DFT results

crystal; symmetry; case; functional; result; expt.
rhombohedral InNa2CsCl6; R3, No. 146; -; B3PW91; calculated minimum direct energy gap 5.420 eV; -
rhombohedral BiInNa2I6; R3, No. 146; -; HSE06; calculated minimum direct energy gap 2.261 eV; -
K2CaZrS4; P2/m; -; GW (G0W0@HSE06); calculated minimum direct energy gap 2.887 eV; -
rhombohedral SnCdPb2Te4; R3m, No. 160; -; optB88-vdW; calculated minimum direct energy gap 0.724 eV; -
beta-beryllium oxide; -; +4.5% biaxial strain in the (110) plane; r²SCAN0; calculated minimum direct energy gap 9.495 eV; unstrained BeO (wurtzite, P63mc): band gap 10.6 eV
rhombohedral SrLi2K2P2; R-3m, No. 166; -; revPBE0; calculated minimum direct energy gap 0.171 eV; -
SnCd3Te4; I-42m; -; HISS+SOC; calculated minimum direct energy gap 1.981 eV; -
Ga4P3Sb; I-42m; on the lattice of In4P3Sb; HISS; calculated minimum direct energy gap 0.475 eV; -
orthorhombic AgCNS; Pnnm, No. 58; +1.5% biaxial strain in the (001) plane, other dimensions held; HSE06; "calculated minimum direct energy gap 3.381 eV; strain energy 0.602 meV/atom; half-trace of the in-plane stress tensor (compression negative) 0.260 GPa"; -
scheelite-type YVO4; I41/a; +1% uniaxial strain along [001]; HSE06; calculated minimum direct energy gap 4.410 eV; unstrained YVO4 (I41/amd): band gap 3.8 eV
rhombohedral PbLi4Sb2; R-3m, No. 166; -; HSE06; "calculated minimum direct energy gap 1.510 eV; harmonic mean of the directional hole effective masses 0.396 m0"; -
SrPb2S3; P-3m1; -; TASK; calculated minimum direct energy gap 2.342 eV; -